Calculated properties

With HSE06+SOC, we obtain for holes in the valence band of tetragonal CaCuN [P42/mmc, No. 131] a peak τ-scaled power factor σS²/τ at 300 K of 43 ×10¹⁰ W/(m K² s), a peak τ-scaled power factor σS²/τ at 600 K of 86 ×10¹⁰ W/(m K² s) and a peak τ-scaled power factor σS²/τ at 900 K of 110 ×10¹⁰ W/(m K² s).
With DFT (r2SCAN), we obtain for tetragonal CaIrIn6 [P4/mmm, No. 123] an EFG V_zz (Ir) of -1.54 ×10²¹ V/m² and an iridium electric field gradient (EFG) asymmetry parameter of 0.00.
Calculations on Ca2Ir2InSn3 [Cm] with DFT (r2SCAN) yield a lowest plasmon energy ħω_pl of 13.55 eV and a width of the energy range where the principal components of Re ε differ in sign of 0.00 eV.
Calculations on orthorhombic Na2ZnSn2S6 [Fdd2, No. 43] with r2SCAN+rVV10 yield a square root of the a-axis mean-square displacement of Na at 298 K of 0.197 angstrom, a r.m.s. amplitude of vibration of sodium parallel to the b axis at 298 K of 0.252 angstrom, a u_rms of Na along c at 298 K of 0.179 angstrom, a square root of the a-axis mean-square displacement of Zn at 298 K of 0.137 angstrom, a r.m.s. amplitude of vibration of zinc parallel to the b axis at 298 K of 0.117 angstrom and a u_rms of Zn along c at 298 K of 0.138 angstrom.
Calculations on orthorhombic Sr3LaCr2O8 [Amm2, No. 38] with r2SCAN+U shifted to the HSE06 gap yield an α_dir(589 nm) of 29 per μm.
Calculations on an oxygen-on-bismuth substitution (OBi) in cubic Y3Au3Bi4 [I-43d, No. 220] with hybrid DFT (HSE06) yield a (−/2−) double acceptor level above the valence band of 0.58 eV, a (−/2−) double acceptor level below the conduction band of 0.17 eV, a (2−/3−) triple acceptor level above the valence band of 0.66 eV and a (2−/3−) triple acceptor level below the conduction band of 0.09 eV.
With GW (G0W0 from r2SCAN), we obtain for cubic La3Cu3Sb4 [I-43d, No. 220] a computed E_g^dir of 0.58 eV, a computed band gap including spin-orbit coupling of 0.46 eV and a computed smallest same-k valence-to-conduction gap with SOC of 0.50 eV.
Calculations on orthorhombic La2IrIn [Cmcm, No. 63] with DFT (r2SCAN) yield a magnitude of the Ir quadrupole coupling constant of 979 MHz and a highest zero-field quadrupole resonance frequency of the Ir nuclei of 491 MHz.
Calculations on tetragonal La2HfIr4Si3 [P-4m2, No. 115] with DFT (r2SCAN) yield a magnitude of the Hf quadrupole coupling constant of 1069 MHz and a highest zero-field quadrupole resonance frequency of the Hf nuclei of 229 MHz.
With optB86b-vdW, we obtain for marcasite-type OsSb2 a formation energy from the elements of 0.02 eV atom⁻¹. In experiments on OsSb2 (Pnnm), the formation enthalpy is -22.2 kJ/mol (powder, high-temperature direct synthesis calorimetry).
Calculations on tetragonal SrY2Ir2 [I4/mmm, No. 139] with DFT (r2SCAN) yield an EFG V_zz (Ir) of -12.3 ×10²¹ V/m², an iridium electric field gradient (EFG) asymmetry parameter of 0.00, a magnitude of the Ir quadrupole coupling constant of 242 MHz and a highest zero-field quadrupole resonance frequency of the Ir nuclei of 121 MHz.
Calculations on the titanium vacancy (VTi) in monoclinic SrTiSiO5 [C2/c, No. 15] with r2SCAN with HSE06 band edges (remark: further charges may be stable) yield a (+/0) donor level above the valence band of 2.06 eV and a (+/0) donor level below the conduction band of 2.46 eV.
Calculations on a tantalum-on-yttrium substitution (TaY) in glassy Y2O3 (averaged over sites) with hybrid DFT (HSE06) (remark: this method failed its lab check; a learned potential made the glass) yield a U_eff (q = +1) of -0.19 eV.
With HSE06+SOC, we obtain for holes in the valence band of tetragonal Ba2SrBN3 [P4/mmm, No. 123] a Seebeck coefficient α for a doping density of 1e+18/cm³ at 600 K of 738 μV/K, a Seebeck coefficient α for a doping density of 1e+19/cm³ at 600 K of 540 μV/K, a Seebeck coefficient α for a doping density of 1e+20/cm³ at 600 K of 345 μV/K and a Seebeck coefficient α for a doping density of 1e+21/cm³ at 600 K of 170 μV/K.
Calculations on tetragonal V2FeNi9 [P4/mmm, No. 123] with r2SCAN+SOC yield an orbital moment μ_L of Fe for spins parallel to the c axis of 0.056 μ_B and an orbital moment per Fe atom (M ∥ a) of 0.054 μ_B.
With r2SCAN+rVV10, we obtain for tetragonal K2AuCl4 [P4/mmm, No. 123] an EFG V_zz (Au) of 23.4 ×10²¹ V/m² and a gold electric field gradient (EFG) asymmetry parameter of 0.00.